Calculations on KLuZr₂O₆ (space group Pmm2) with r²SCAN yield a volume of 14.6 Å³/atom.
With PBE, we obtain for RhCuAl4 (space group I422) (+3.6% uniaxial strain along [001]) (remark: doubtful) a density of states within about 0.2 eV of the Fermi level of 0.381 states/eV per atom.
Calculations on LiAgF2 (space group R-3m) (-1% uniaxial strain along [1-100]) with PBE yield a theoretical smallest direct gap of 3.031 eV.
Calculations on Nb2W3C2N3 (space group Pm) with AM05 yield a volume of 10.4 Å³/atom.
With PET-OMat-S (machine-learned potential), we obtain for LaGa₂ (space group P6/mmm) (remark: without LO-TO splitting) a highest zone-center phonon of 233 cm-1.
Calculations on a sheet of WMoTe4 (-1% biaxial strain in its plane) with PBE0@PBE yield an ionization potential of 5.25 eV.
Calculations on titanium nitride (uniaxial strain ε = +2% along [001]) with MEAM (force field) (remark: without LO-TO splitting) yield a highest zone-center phonon of 562 cm-1.
With PBE, we obtain for CaHfAl5Sb5 (space group Cm) (-0.5% biaxial strain in the (010) plane) a density of states within about 0.4 eV of the Fermi level of 0.419 states/eV per atom.
With PET-MAD-S 1.6 (machine-learned potential), we obtain for CdCuAl₂ (space group P-3m1) a shear modulus (Hill average) of 29.01 GPa, a Young's modulus (Hill average) of 76.60 GPa, an elastic constant C11 of 135.9 GPa, an elastic constant C12 of 35.62 GPa, an elastic constant C13 of 40.40 GPa and an elastic constant C33 of 134.9 GPa.
Calculations on InGaAl2N4 (space group P-42m) (+1.6% uniaxial strain along [001], other dimensions held) with LDA yield a theoretical band gap of 1.86 eV.
Experimentally, Cs2PbO3 (Cmc21) has a = 11.32, b = 7.84, c = 6.05 Å (on the paper's own axes). Calculations on Cs₂PbO₃ (space group Cmc2₁) with PBE yield a lattice constant a of 11.60 Å, a lattice constant b of 7.901 Å, a lattice constant c of 6.185 Å, a density of 6.107 g/cm³, a mean distance to the nearest neighbour of 2.436 Å and a shortest distance from O to its first shell of neighbours of 2.061 Å.
With PBE, we obtain for HfZr₂SiO₈ (space group P-4m2) a formation energy of -2.92 eV/atom.
With WC, we obtain for Pb₂SnSe₂Te (space group P3m1) (P = 1.5 GPa) a volume of 29.1 Å³/atom.
Calculations on Au₅CuSn₂ (space group Pmm2) with PBEsol yield a formation energy of -0.06 eV/atom.
With PBE, we obtain for WS3 (space group P4/ncc) (remark: doubtful) a volume of 27.5 Å³/atom.
Calculations on copper gallium diselenide (space group Pmn2₁) with r2SCAN+D3(BJ) yield a density of states within about 0.4 eV of the Fermi level of 0.052 states/eV per atom.
Calculations on Pb₂ZrSnO₆ (space group R3m) with HSE06@PBE yield a theoretical smallest direct gap of 4.085 eV.
Calculations on Al₄TeSeS₂ (space group P3m1) with HSE06@PBE yield a theoretical smallest direct gap of 1.853 eV.
Calculations on Bi4O4Cl3Br (space group Amm2) (+1.5% biaxial strain in the (001) plane) with vdW-DF2 yield a theoretical band gap of 2.35 eV.
With rigid-ion Morse (force field), we obtain for Ba2SnTiO6 (space group P4/mmm) (+1.5% biaxial strain in the (001) plane) a volume of 13.6 Å³/atom.
With PBE, we obtain for a sheet of Sb2SeS2 an electron affinity of 3.68 eV.
With GFN1-xTB (tight binding), we obtain for ZrSi5N8 (space group I-4) (-1.5% biaxial strain in the (001) plane) (remark: doubtful) a hole mass (harmonic mean over directions) of 3.335 m_e.
With r²SCAN, we obtain for Ta5Pt3Si8 (space group Pm) a density of 11.80 g/cm³, a mean distance to the nearest neighbour of 2.479 Å, a lattice constant a of 6.605 Å, a lattice constant b of 3.532 Å, a lattice constant c of 10.37 Å and a β of the conventional cell of 94.38 °.
With PET-MAD-S 1.6 (machine-learned potential), we obtain for ordered Hf₀.₅Zr₀.₅N (space group P-6m2) ((11-20) plane strained biaxially by +1.5%) a volume of 12.1 Å³/atom.
Calculations on RuCo₃Si₈ (space group R-3m) ((0001) plane strained biaxially by +2.4%) with PBEsol yield a density of states within about 0.4 eV of the Fermi level of 0.412 states/eV per atom, an energy relative to the unstrained cell of 12.96 meV/atom and a mean in-plane stress, positive in tension of 5.971 GPa.
Calculations on B₆N₅P (space group R3) ((0001) plane strained biaxially by -2.4%) with GLLB-SC yield a hole mass (harmonic mean over directions) of 0.741 m_e.
Calculations on NaCuCl₂ (space group P3m1) with PBE+SOC yield a theoretical smallest direct gap of 0.927 eV.
Calculations on Fe₆InO₈ (space group Fm-3m) with PBE+U yield a largest spin moment on one atom of 3.700 μB.
Calculations on AlB₄N₄P (space group R3m) with LDA yield a density of states within about 0.2 eV of the Fermi level of 0.048 states/eV per atom.
Calculations on HfV₂Si₃ (space group Cmmm) with PW91 yield a density of states within about 0.2 eV of the Fermi level of 0.606 states/eV per atom.
Calculations on ordered Ba₀.₅Sr₀.₅Si₂ (space group I-4m2) ((001) plane strained biaxially by -0.75%) with PET-OMAD-S (machine-learned potential) yield a volume of 23.1 Å³/atom.
Experimentally, unstrained RuGe0.5Si0.5 (alloy, P213) has a band gap of 0.2 eV (electrical transport). Calculations on ordered RuGe₀.₅Si₀.₅ (space group P2₁) (uniaxial strain ∥ [010]: +1.6%, transverse dimensions constant) with HSE06@PBE (remark: doubtful: the step to a band edge, which was taken from another method's bands, may not hold here) yield a theoretical smallest direct gap of 0.327 eV.